DFT results

Q: What does PBE give for zirconium silicate (ZrSiO4) (F-43m) (remark: without LO-TO splitting)?
A: The highest zone-center phonon is 1034 cm⁻¹.
As measured, ZrSiO4 (zircon, tetragonal, I41/amd) has a highest zone-centre phonon of 1008 cm⁻¹ (Raman spectroscopy).